SeO₂ [Pmc2₁, orthorhombic], uniaxial strain ∥ [010]: +1%; r2SCAN+D3(BJ) (remark: without LO-TO splitting); top zone-centre optical mode 932 cm-1
BaFI [P6̄m2, hexagonal]; r²SCAN (remark: without LO-TO splitting); top zone-centre optical mode 232 cm-1
NbCoSi [P4/nmm]; PBEsol (remark: without LO-TO splitting); top zone-centre optical mode 430 cm-1
ScPtPdIn intermetallic [F4̄3m, cubic]; rev-vdW-DF2 (remark: without LO-TO splitting); top zone-centre optical mode 211 cm-1
Cu2PS4 [I-42m]; SevenNet-l3i5 (machine-learned potential) (remark: without LO-TO splitting); top zone-centre optical mode 470 cm-1
AgSbS [Pmn2₁, orthorhombic], constrained to the CuSbS lattice; PBEsol (remark: without LO-TO splitting); top zone-centre optical mode 360 cm-1
HfGe [Cmcm]; r²SCAN (remark: without LO-TO splitting); top zone-centre optical mode 235 cm-1
PH4Br [P4/nmm], +3% shear strain between [100] and [001]; rVV10 (remark: without LO-TO splitting); top zone-centre optical mode 2380 cm-1
strontium scandium oxide SrSc₂O₄ [Ama2, orthorhombic]; r²SCAN (remark: without LO-TO splitting); top zone-centre optical mode 736 cm-1
ordered Cd₀.₂Zn₀.₈Te [I4̄m2, tetragonal]; PBEsol (remark: without LO-TO splitting); top zone-centre optical mode 195 cm-1
tungsten titanium molybdenum telluride WTiMo₂Te₈ [Pmm2, orthorhombic], at p = 2 GPa; rVV10 (remark: without LO-TO splitting); top zone-centre optical mode 275 cm-1
zirconium gold chloride ZrAuCl₆ [P1̄, triclinic], biaxially strained by -1% in the (010) plane; rVV10 (remark: without LO-TO splitting); top zone-centre optical mode 329 cm-1
strontium lead sulfide SrPb₃S₄ [R3̄m, rhombohedral], uniaxial strain ∥ [11̄00]: -0.5%; PBEsol (remark: without LO-TO splitting); top zone-centre optical mode 246 cm-1
iron niobium oxide FeNbO₄ [Pnc2, orthorhombic], constrained to the ScNbO₄ lattice; PBEsol (remark: without LO-TO splitting); top zone-centre optical mode 762 cm-1; vs measured: unstrained FeNbO4 (monoclinic, ordered wolframite type, P2/c): highest zone-centre phonon 818 cm⁻¹ (powder, Raman)
TaPt₅ intermetallic [C2/m, monoclinic], biaxially strained by +1.5% in the (001) plane; r²SCAN (remark: without LO-TO splitting); top zone-centre optical mode 176 cm-1
CaAuLi intermetallic [Imm2, orthorhombic]; PET-OMat-S (machine-learned potential) (remark: without LO-TO splitting); top zone-centre optical mode 362 cm-1